Calculated properties

As measured, AgBr (Fm-3m) has a highest zone-centre phonon of 85 cm⁻¹ (25 K, far-infrared reflection). We ran vdW-DF3-opt2 on rock-salt AgBr in Fm-3m (remark: without LO-TO splitting) and found that its top zone-centre optical mode is 87 1/cm.